Simulation summary

Compound & Space group & System & Method & Remark & Highest-frequency Γ mode without LO–TO splitting [cm-1] & measured \\
\hline
Sn$_{2}$SiO$_{4}$ & #227 & - & GGA-PBEsol & without LO-TO splitting & 780 & - \\
C & Fd-3m & at 12 GPa & GGA-PBEsol & without LO-TO splitting & 1339 & C (diamond, Fd-3m) at ambient pressure: highest zone-centre phonon 1333 cm⁻¹ (single crystal, confocal micro-Raman) \\
AlBP2 & P-4m2 & at 15 GPa & GGA-PBEsol & without LO-TO splitting & 736 & - \\
scheelite-type BaMoO4 & I41/a & - & GGA-PBEsol & without LO-TO splitting & 886 & highest zone-centre phonon 892 cm⁻¹ (spontaneous Raman) \\